DFT (r2SCAN) gives Sr2FeNbO6 (space group C2/m) (remark: not the ground state) a maximum local spin moment of 4.093 μB.
PBEsol+SOC predicts that orthorhombic BaCu3O4 (space group Cmmm, orthorhombic) (remark: doubtful) has a maximum local spin moment of 0.221 μB.
DFT (PBEsol) predicts that orthorhombic Ba2VO3H (space group Immm, orthorhombic) (at 12 GPa) (remark: doubtful: it relaxed to a cell whose proportions differ from the given one's by over 8%) has a maximum local spin moment of 1.166 μB.
PBE0 predicts that orthorhombic K2FeO4 (space group Cmcm, orthorhombic) has a maximum local spin moment of 1.536 μB.
hybrid DFT (HSE06) gives rhombohedral RbIrF6 (space group R-3m, rhombohedral) a maximum local spin moment of 1.396 μB and a median optical transition energy E_med of 9.739 eV.
hybrid DFT (HSE06) gives CaTiF5 (space group C2/c) a maximum local spin moment of 0.762 μB.
In experiments on LaVO3 (phase not stated), the ordered moment is 1.3 μB (for V, C-type antiferromagnetic phase, approximate). DFT (r2SCAN) gives monoclinic LaVO3 (space group C2/m, monoclinic) a maximum local spin moment of 1.498 μB.
DFT (PBEsol) gives rhombohedral CrGaB2O6 (space group R-3, rhombohedral) (+2.25% uniaxial strain along [0001]) a maximum local spin moment of 2.811 μB, a magnetocrystalline anisotropy energy (positive for an easy axis) of -0.010 meV atom⁻¹, a magnetocrystalline anisotropy energy density (positive for an easy axis) of -0.181 MJ/m³, an orbital contribution to the magnetic moment of the most magnetic element of -0.031 μB, an E_strained − E_unstrained of 2.731 meV atom⁻¹ and a uniaxial stress (tension positive) of 4.758 GPa.
DFT (r2SCAN) predicts that orthorhombic Mn3STe2 (space group Imm2, orthorhombic) (remark: not the ground state) has a maximum local spin moment of 4.492 μB.
DFT (PBEsol) predicts that tetragonal TaMnIr2 (space group P4/mmm, tetragonal) (spins up-up-down) has a maximum local spin moment of 1.884 μB, a near-Fermi-level density of states (DOS, window half-width ≈ 0.4 eV) of 0.818 states/eV per atom and a spin polarization P close to the Fermi level of -10.13 %.
DFT (r2SCAN) gives trigonal CrRhF6 (space group P-31c, trigonal) (on the lattice of CuRhF6) a maximum local spin moment of 2.836 μB.
Experimentally, Sr2CuTeO6 (I4/m) has an ordered moment of 0.69 μB (tetragonal double perovskite, powder, for Cu, 1.5 K, neutron diffraction). DFT (LDA) gives double perovskite Sr2CuTeO6 a maximum local spin moment of 0.574 μB.
r2SCAN+SOC predicts that rhombohedral Ba4TiRu3O12 (space group R-3m, rhombohedral) has a maximum local spin moment of 1.133 μB and a largest orbital moment magnitude on any atom of 0.032 μB.
DFT (r2SCAN) predicts that trigonal BaSrCo4O8 (space group P-3, trigonal) has a maximum local spin moment of 2.553 μB.
LDA+U predicts that orthorhombic K2CuC2O6 (space group Fdd2, orthorhombic) has a maximum local spin moment of 0.614 μB.
MS0 gives CoNi7Si2 (space group I4/mmm) (remark: not the ground state) a maximum local spin moment of 1.914 μB.